Computed values

Experiment gives Li2O (antifluorite, Fm-3m) a highest zone-centre phonon of 520 cm⁻¹ (powder, Raman spectroscopy). WC predicts that lithia (Li<sub>2</sub>O) in No. 224 (remark: without LO-TO splitting) has a highest-frequency Γ mode without LO–TO splitting of 745 cm-1.
Experimentally, unstrained SnO2 (rutile, P42/mnm) has a highest zone-centre phonon of 776 cm⁻¹ (single crystal, B2g, Raman). DFT-LDA gives rutile SnO2 in P42/mnm (-0.8% biaxial strain in the (001) plane) (remark: without LO-TO splitting) a highest-frequency Γ mode without LO–TO splitting of 763 cm-1.
PET-MAD-S 1.6 (machine-learned potential) gives WHfSe<sub>5</sub> in No. 107 (remark: without LO-TO splitting) a highest-frequency Γ mode without LO–TO splitting of 313 cm-1.
PET-MAD-S 1.6 (machine-learned potential) gives Ir<sub>2</sub>TiHfSi<sub>4</sub> in No. 6 (remark: without LO-TO splitting) a highest-frequency Γ mode without LO–TO splitting of 477 cm-1.
In experiments on unstrained SnTe (rock salt, Fm-3m), the zone-centre TO phonon is 3.2 meV (4 K). DFT (PBEsol) predicts that rock-salt tin monotelluride in No. 225 ((001) in-plane biaxial strain of +2%) (remark: without LO-TO splitting) has a highest-frequency Γ mode without LO–TO splitting of 27 cm-1.
DFT (PBEsol) predicts that HfZr3S8 in P-43m (remark: without LO-TO splitting) has a highest-frequency Γ mode without LO–TO splitting of 381 cm-1.
MACE-MPA-0 (machine-learned potential) predicts that Ag<sub>2</sub>AlBZrO<sub>6</sub> in No. 160 (remark: without LO-TO splitting) has a highest-frequency Γ mode without LO–TO splitting of 1101 cm-1.
In experiments on unstrained HfO2 (P21/c), the highest zone-centre phonon is 773 cm⁻¹ (Raman scattering). DFT (PBEsol) predicts that tetragonal hafnium dioxide ((001) in-plane biaxial strain of +0.5%) (remark: without LO-TO splitting) has a highest-frequency Γ mode without LO–TO splitting of 663 cm-1.
In experiments on unstrained InP (zinc blende, F-43m), the highest zone-centre phonon is 305 cm⁻¹ (single crystal, 300 K, Raman scattering). SevenNet-l3i5 (machine-learned potential) gives wurtzite indium(III) phosphide in No. 186 (+0.8% axial strain in the [1-100] direction) (remark: without LO-TO splitting) a highest-frequency Γ mode without LO–TO splitting of 330 cm-1.
PET-MAD-S 1.6 (machine-learned potential) gives an ultrathin sheet of molybdenum(IV) sulfide (MoS<sub>2</sub>) (remark: without LO-TO splitting) a highest-frequency Γ mode without LO–TO splitting of 434 cm-1.
DFT (PBEsol) gives Li5NCl2 in R-3m (remark: without LO-TO splitting) a highest-frequency Γ mode without LO–TO splitting of 658 cm-1.
DFT-LDA gives BeTiN2 in P-6m2 (remark: doubtful; without LO-TO splitting) a highest-frequency Γ mode without LO–TO splitting of 881 cm-1.
DFT (PBE) predicts that an ultrathin sheet of gold monobromide (AuBr) (in-plane strain: +2%, biaxial) (remark: without LO-TO splitting) has a highest-frequency Γ mode without LO–TO splitting of 233 cm-1.
PET-OMat-S (machine-learned potential) gives AlGaN2 in R3m (remark: without LO-TO splitting) a highest-frequency Γ mode without LO–TO splitting of 693 cm-1.
PET-OMat-S (machine-learned potential) gives WTa<sub>5</sub>C<sub>6</sub> in No. 12 (remark: without LO-TO splitting) a highest-frequency Γ mode without LO–TO splitting of 655 cm-1.
MACE-MPA-0 (machine-learned potential) predicts that Zn<sub>2</sub>HgBeS<sub>4</sub> in No. 156 (remark: without LO-TO splitting) has a highest-frequency Γ mode without LO–TO splitting of 574 cm-1.
PW91 predicts that WTaCAl in No. 160 (remark: without LO-TO splitting) has a highest-frequency Γ mode without LO–TO splitting of 684 cm-1.
DFT (PBEsol) gives TlCr<sub>2</sub> in No. 139 (+1% axial strain in the [001] direction) (remark: without LO-TO splitting) a highest-frequency Γ mode without LO–TO splitting of 337 cm-1.
r2SCAN+rVV10 predicts that chromium diselenide (CrSe<sub>2</sub>) in No. 194 ((0001) in-plane biaxial strain of -1%) (remark: without LO-TO splitting) has a highest-frequency Γ mode without LO–TO splitting of 411 cm-1.
revPBE+D3(BJ) predicts that ZnLi<sub>3</sub> in No. 225 (remark: without LO-TO splitting) has a highest-frequency Γ mode without LO–TO splitting of 427 cm-1.
DFT (PBE) predicts that Ru<sub>3</sub>GaC in No. 221 (in the unit cell of ZrRu<sub>3</sub>C) (remark: without LO-TO splitting) has a highest-frequency Γ mode without LO–TO splitting of 457 cm-1.
DFT (PBEsol) predicts that Zr<sub>3</sub>GeO<sub>8</sub> in No. 215 (remark: without LO-TO splitting) has a highest-frequency Γ mode without LO–TO splitting of 726 cm-1.
MACE-MPA-0 (machine-learned potential) gives HgMnTe<sub>2</sub> in No. 115 (remark: not the ground state; without LO-TO splitting) a highest-frequency Γ mode without LO–TO splitting of 169 cm-1.
DFT (PBE) gives TaWC2 in P-3m1 (remark: without LO-TO splitting) a highest-frequency Γ mode without LO–TO splitting of 659 cm-1.
In the lab, InSe (R3m) shows a highest zone-centre phonon of 227 cm⁻¹ (gamma (layered), Raman). MACE-MPA-0+D3(BJ) (machine-learned potential) predicts that γ-indium monoselenide (remark: without LO-TO splitting) has a highest-frequency Γ mode without LO–TO splitting of 222 cm-1.
MACE-MPA-0 (machine-learned potential) gives CuInO in No. 111 (remark: without LO-TO splitting) a highest-frequency Γ mode without LO–TO splitting of 592 cm-1.
DFT (PBE) gives hcp elemental silver in No. 194 (remark: without LO-TO splitting) a highest-frequency Γ mode without LO–TO splitting of 153 cm-1.
MACE-MPA-0 (machine-learned potential) gives Na4ReN2S in P4/mmm (remark: without LO-TO splitting) a highest-frequency Γ mode without LO–TO splitting of 528 cm-1.
DFT (PBE) gives KBiO2 in R-3m (remark: without LO-TO splitting) a highest-frequency Γ mode without LO–TO splitting of 385 cm-1.
MACE-MPA-0 (machine-learned potential) predicts that RuIrSi4 in R-3m (remark: doubtful: it relaxed to a cell whose proportions differ from the given one's by over 8%; without LO-TO splitting) has a highest-frequency Γ mode without LO–TO splitting of 329 cm-1.
SevenNet-0 (machine-learned potential) gives Ga<sub>2</sub>AgZr<sub>6</sub> in No. 189 (remark: without LO-TO splitting) a highest-frequency Γ mode without LO–TO splitting of 171 cm-1.
PET-OMat-S (machine-learned potential) predicts that InYN<sub>2</sub> in No. 164 (in the unit cell of YScN<sub>2</sub>) (remark: without LO-TO splitting) has a highest-frequency Γ mode without LO–TO splitting of 602 cm-1.